* hexagonal La<sub>2</sub>O<sub>3</sub> (#164): DFT (r2SCAN) volumetric mass density 6.58 g/cm³, signed distance to the hull of all other phases (positive above) -448 meV/atom, cohesive energy per atom 6.96 eV per atom; vs experimental value: density = 6.51 g/cm³ (approximate), cohesive energy = 7.03 eV per atom (with the zero-point motion left in, extrapolated to 0 K, from enthalpies of formation and atomisation)
* LuPdTe (F-43m): DFT (r2SCAN) total magnetic moment per atom 0.0 μB/atom
* NaHg (Fd-3m): DFT (r2SCAN) volumetric mass density 7.83 g/cm³, signed distance to the hull of all other phases (positive above) 24 meV/atom, cohesive energy per atom 1.01 eV per atom, DOS at the Fermi level 0.37 per eV per atom
* alpha-Zr<sub>2</sub>N<sub>2</sub>S: DFT (r2SCAN) volumetric mass density 5.52 g/cm³, signed distance to the hull of all other phases (positive above) 11 meV/atom, cohesive energy per atom 6.75 eV per atom
* Heusler Fe<sub>2</sub>TiSn: DFT (PBE) cell volume per atom 14 Å³/atom; vs experimental value: volume = 13.96 Å³/atom (diffraction)
* Cs2MgF4 (I4/mmm): r2SCAN0 cell volume per atom 18 Å³/atom
* ThTiO<sub>4</sub> (#88): DFT (r2SCAN) electronic contribution to the dielectric constant from r2SCAN 4.79
* YPtIn (#62): DFT (PBE) total magnetic moment per atom 0.0 μB/atom